{"compound": "hexagonal close-packed Y", "method": "r²SCAN", "mean density of states in a window of roughly ±0.2 eV centred on E_F [states/eV per atom]": 1.810}
{"compound": "zinc blende TlBi(110) surface", "system": "9.7 Å thick layer", "method": "r²SCAN", "calculated band-gap energy [eV]": 0.00}
{"compound": "CuPt-ordered InAs0.5Sb0.5", "space_group": "R3m, No. 160", "method": "PBEsol", "lattice parameter a [Å]": 4.460, "unit-cell parameter c [Å]": 21.88}
{"compound": "LiYGa4", "space_group": "P-6m2", "system": "(11-20) surface, 4.4 Å film", "method": "r²SCAN", "remark": "doubtful: it includes the strain energy of another functional's geometry", "E_surf [J/m²]": 1.08}
{"compound": "Fe2SSe", "space_group": "P21/m", "system": "sheet, 1 layer", "method": "rVV10", "remark": "doubtful", "electron work function [eV]": 4.67}
{"compound": "WSSe", "space_group": "P-6m2, No. 187", "system": "substitutional vanadium on the W site (next to 6 S), on 1 of 8 sublattice sites", "method": "GFN1-xTB (tight binding)", "calculated widest band gap in the vicinity of the Fermi level [eV]": 0.527, "calculated HOMO-LUMO energy gap ΔE_HL [eV]": 0.000, "experiment": "WSSe (P3m1): optical gap 1.89 eV (film, 1 layer, 4 K, reflectance contrast and photoluminescence)"}
{"compound": "In3Ga2P3Sb2", "space_group": "Cm, No. 8", "system": "neutral Ga-on-In antisite (Ga_{In}) (next to 4 Sb), 30-atom supercell, referenced to the pure elements", "method": "rSCAN", "remark": "doubtful: it includes the strain energy of another functional's geometry", "E_f [eV]": -0.20}
{"compound": "tetradymite-type Sb2SeTe2", "space_group": "R-3m", "system": "sheet, 2 layers", "method": "HSE06", "CBM depth below vacuum [eV]": 4.27}
{"compound": "HfTa(11-20) surface", "space_group": "R-3m, No. 166", "system": "6.1 Å thick layer", "method": "r²SCAN", "electron work function [eV]": 3.28}
{"compound": "AsPTe3", "system": "neutral Te-on-P antisite (Te_{P}) in a sheet, calculated in a cell of 30 atoms", "method": "revPBE+D3(BJ)", "electron work function [eV]": 3.82}
{"compound": "ordered InSb0.75As0.25", "space_group": "P-43m, No. 215", "method": "PBE", "density [g cm⁻³]": 5.432, "mean nearest-neighbor separation [Å]": 2.769, "lattice parameter a [Å]": 6.503, "average nearest-neighbor distance around As (CN = 4) [Å]": 2.722, "average nearest-neighbor distance around Sb (CN = 4) [Å]": 2.848}
{"compound": "cubic GaN", "method": "r²SCAN", "calculated E_g^dir [eV]": 2.169, "experiment": "band gap 3.3 eV (zincblende, 0 K, direct)"}